Calculated properties

PET-OMAD-S+D3(BJ) (machine-learned potential) gives 3R-molybdenum diselenide (space group R3m, rhombohedral) (uniaxially strained by -0.75% along [11-20]) an elastic strain energy of 0.622 meV per atom and a longitudinal stress in uniaxial tension (+) or compression (−) of -1.381 GPa. PBEsol predicts that ordered Cd0.2Mg0.8O (space group I-4m2, tetragonal) ([001]–[100] shear strain: +2.25%) has an elastic strain energy of 1.167 meV per atom and a τ of 1.309 GPa. PBEsol predicts that ZnAl2ZrN4 (space group Pm, monoclinic) has an electron band mass of 0.35 mₑ. r2SCAN predicts that LiK3S2 (space group P-4m2) has an electron band mass of 0.38 mₑ. WC predicts that K2Te (space group Fm-3m) (+3% uniaxial strain along [001]) has an elastic strain energy of 2.479 meV per atom and a longitudinal stress in uniaxial tension (+) or compression (−) of 0.607 GPa. PBEsol gives HfMnAuRh (space group F-43m) (on the lattice of HfMnRuRh) (remark: without LO-TO splitting) a highest optical phonon frequency at Γ of 214 cm^-1. LDA gives InNiSb (space group F-43m, cubic) a volume of 19.3 Å^3/atom. HSEsol+SOC predicts that Pb2CGe (space group P3m1, trigonal) has a calculated band gap of 0.00 eV. Measurements on BaMnGe (P4/nmm) at ambient pressure find an ordered moment of 3.7 μB (for Mn, by neutron diffraction). r2SCAN gives BaMnGe (space group P4/nmm) (at 2 GPa) (remark: doubtful: it relaxed to a cell whose proportions differ from the given one's by over 8%) a density of states within about 0.2 eV of the Fermi energy of 0.601 states/eV per atom, a spin polarization ratio near the Fermi energy of -7.11 % and a largest local magnetic moment (spin contribution) of 4.080 μB. PBEsol predicts that Ta2TiSi2C5 (space group P3m1, trigonal) (-1.5% equibiaxial strain in (11-20)) (remark: without LO-TO splitting) has a highest optical phonon frequency at Γ of 781 cm^-1. vdW-DF3-opt1 gives KAlSbH (space group R3m, rhombohedral) (remark: without LO-TO splitting) a highest optical phonon frequency at Γ of 1562 cm^-1. Measurements on KN3 (I4/mcm) find a volume of 16.62 Å³/atom (diffraction). PBEsol gives KN3 (space group R-3m) a volume of 20.0 Å^3/atom. PBEsol+D3 predicts that InZnGaAl2 (space group I4mm, tetragonal) has a density of states within about 0.2 eV of the Fermi energy of 0.360 states/eV per atom. r2SCAN predicts that Bi2Ga2AlSb5 (space group R3m, rhombohedral) has a formation energy of 0.00 eV per atom. HSE06 gives YLuHgO2 (space group I4mm) a volume of 18.1 Å^3/atom. HSE06 gives AgBiOTe (space group P4/nmm, tetragonal) ([001]–[110] shear strain: +0.75%) a calculated direct band gap of 0.947 eV, an elastic strain energy of 0.069 meV per atom and a τ of 0.160 GPa. r2SCAN predicts that HfZr2O6 (space group Cm, monoclinic) (remark: without LO-TO splitting) has a highest optical phonon frequency at Γ of 773 cm^-1. r2SCAN gives TaRuAs (space group F-43m) a frequency of the lowest Γ-point optical mode (negative values denote imaginary frequencies) of 179.3 cm^-1, an average lattice thermal conductivity at 300 K of 27.87 W/mK and a directionally averaged lattice thermal conductivity at 300 K without isotope scattering of 28.48 W/mK. AM05 predicts that HfZr5C3N3 (space group P3m1, trigonal) has a calculated band gap of 0.00 eV. r2SCAN predicts that defect chalcopyrite CdAl2Te4 (space group I-4, tetragonal) has a volume of 33.1 Å^3/atom. AM05 predicts that Sr3La3AlGa2Si3 (space group C2) (remark: doubtful: it includes the strain energy of another functional's geometry) has a formation energy of -0.54 eV per atom. r2SCAN gives CaPdAs2O6 (space group R3, rhombohedral) a formation energy of -1.33 eV per atom. revTPSS predicts that CuSb2 (space group Pnnm, orthorhombic) has a density of states within about 0.2 eV of the Fermi energy of 0.458 states/eV per atom. LDA predicts that TaZrMoS6 (space group P3m1, trigonal) has a density of states within about 0.2 eV of the Fermi energy of 0.438 states/eV per atom. PBEsol gives Ba4AsBiO (space group I4mm, tetragonal) a bulk modulus K of 36 GPa. r2SCAN gives ordered Sn0.125Ge0.25Si0.625 (space group Pmm2, orthorhombic) (-2.4% equibiaxial strain in (100)) a lattice parameter along the a axis of 4.031 Å, a b-axis lattice constant of 3.887 Å, a lattice parameter c of 11.03 Å, a ρ_calc of 3.887 g/cm^3, an average nearest-neighbor distance ⟨dNN⟩ of 2.387 Å and a shortest center-to-vertex distance in the Ge coordination polyhedron of 2.374 Å. LDA gives BiInO2S (space group P4mm, tetragonal) a volume of 17.9 Å^3/atom. PBEsol predicts that InGa4Sb2P3 (space group Cm) has an empirically estimated Vickers hardness of 5.784 GPa, a polycrystalline P-wave velocity of 4.818 km s⁻¹, a polycrystalline transverse sound velocity of 2.765 km s⁻¹ and an elastic Debye temperature θD of 316.1 K. LAK gives CsKPdCl4 (space group Pmmm, orthorhombic) (remark: doubtful) an electron band mass of 1.25 mₑ. AFQMC gives barium trisulfide (space group P-421m, tetragonal) a crystal binding energy relative to isolated atoms of 4.044 eV per atom. r2SCAN gives Ag3TiAl4 (space group P4/mmm, tetragonal) (in the Ag3CoAl4 lattice) a frequency of the lowest Γ-point optical mode (negative values denote imaginary frequencies) of 68.23 cm^-1. PBEsol gives NaYRuH6 (space group F-43m, cubic) (-2.4% equibiaxial strain in (111)) an elastic strain energy of 5.312 meV per atom and an average in-plane stress (σxx + σyy)/2 (tensile > 0) of -3.976 GPa.